H<sub>8</sub>N<sub>2</sub>S<sub>2</sub>Sn<sub>4</sub> (space group No. 15), (001) biaxial strain, ε = +1% by r2SCAN+rVV10 -> lattice parameter a 14.41 Å, unit-cell parameter b 5.603 Å, lattice parameter c 13.31 Å, theoretical density 3.602 g/cm³, average nearest-neighbor distance ⟨d<sub>NN</sub>⟩ 1.769 Å, shortest H–X distance (X in the first shell) 1.705 Å
Ga<sub>3</sub>IrScSn<sub>2</sub>Y<sub>2</sub> (space group No. 38) by DFT-PBEsol -> formation enthalpy -0.74 eV/atom
CuHf<sub>5</sub>Mn<sub>4</sub> (space group No. 123) by DFT (LDA) -> formation enthalpy -0.15 eV/atom
Ca<sub>2</sub>CdCo<sub>3</sub> (space group No. 166), parallel spins by LDA (VWN) -> near-Fermi-level density of states (DOS, window half-width ≈ 0.2 eV) 0.888 states/eV per atom, spin polarization ratio near the Fermi energy -51.30 %, largest on-site spin moment 1.233 μ_B
Se<sub>3</sub>Te<sub>2</sub> (space group No. 9) by MS-PBEl -> effective mass of electrons 0.41 m₀
AsB<sub>4</sub>P<sub>3</sub> (space group No. 38) by DFT-PBEsol -> B<sub>0</sub> 162 GPa
MgMnSe<sub>2</sub> (space group No. 115), at a pressure of 1.5 GPa by LMBJ -> largest on-site spin moment 4.244 μ_B
HgPbSe<sub>2</sub> (space group No. 123), using the PbHgTe<sub>2</sub> cell parameters by DFT-PBEsol -> near-Fermi-level density of states (DOS, window half-width ≈ 0.2 eV) 0.509 states/eV per atom
MoO<sub>6</sub>W (space group No. 99), (001) biaxial strain, ε = -2% by PET-MAD-S 1.6 (machine-learned potential) -> strain energy per atom 12.43 meV atom⁻¹, direction-averaged in-plane stress σ<sub>ip</sub> (positive for tension) -7.039 GPa
ferberite (FeWO4) (space group P2/c), +2.25% biaxial strain in the (001) plane by MVS -> reflectance at 589 nm 11.38 %, RI at 589 nm 1.998, Im(ñ) at 589 nm 0.173, RI at 193 nm 1.780, Im(ñ) at 193 nm 1.255; vs measured: unstrained FeWO4 (ferberite, P2/c): refractive index 2.305 (single listed value for biaxial crystal)
Sr<sub>2</sub>NH (strontium nitride hydride) (space group No. 227) by DFT-PBEsol -> effective mass of electrons 0.62 m₀
La<sub>2</sub>MnNi<sub>3</sub>Si<sub>4</sub> (space group No. 115), using the La<sub>2</sub>Ni<sub>3</sub>MnGe<sub>4</sub> cell parameters by DFT-r2SCAN (remark: doubtful) -> spin polarization ratio near the Fermi energy 1.55 %
Co<sub>2</sub>FeGa (space group No. 225) by v2-sregTM -> magnetic moment 1.25 μB per atom; vs measured: saturation moment per atom 1.26 μB
O<sub>4</sub>PdTc (space group No. 14), ε<sub>biax</sub> = +3% in the (001) plane, all other strains zero by DFT-r2SCAN -> near-Fermi-level density of states (DOS, window half-width ≈ 0.4 eV) 0.546 states/eV per atom, direction-averaged in-plane stress σ<sub>ip</sub> (positive for tension) 9.578 GPa
Al<sub>2</sub>MgO<sub>6</sub>Ti (space group No. 164) by SevenNet-0 (machine-learned potential) -> B<sub>0</sub> 56 GPa
ZnAl2SnN4 (space group Pm), +2% biaxial strain in the (001) plane by PET-MAD-S 1.6 (machine-learned potential) -> cell volume per atom 12.2 Å^3/atom
MnN (manganese mononitride) (space group No. 139), (100) biaxial strain, ε = -2% by DFT (LDA) -> calculated E<sub>gap</sub> 0.00 eV
Cu2AuGaSe4 (space group I-42m), +2% biaxial strain in the (100) plane by PBEsol+DMFT -> largest persistent d-electron local moment in the paramagnet 0.014 μ_B, largest instantaneous d-electron local moment 0.370 μ_B, quasiparticle mass renormalisation 1.004
Sr3IrC3P2N (space group Pm) by SevenNet-l3i5 (machine-learned potential) -> lowest optical phonon frequency at Γ (imaginary shown as negative) 34.31 cm^-1
SnGa4O7 (space group Pc) by DFT-PBEsol -> formation enthalpy -1.71 eV/atom
RhMgIn3 (space group Pm-3m) by DFT-PBEsol -> VRH Poisson's ratio 0.379
Sc2HfZr3Al6 (space group P1) by PET-MAD-S 1.6 (machine-learned potential) -> formation enthalpy -0.47 eV/atom
Mg2SnS4 (space group Cmc21) by MACE-MPA-0 (machine-learned potential) -> cell volume per atom 20.8 Å^3/atom
Al<sub>2</sub>BrClTe<sub>2</sub> (space group No. 8) by MS-PBEl (remark: doubtful: it includes the strain energy of another functional's geometry) -> formation enthalpy -0.89 eV/atom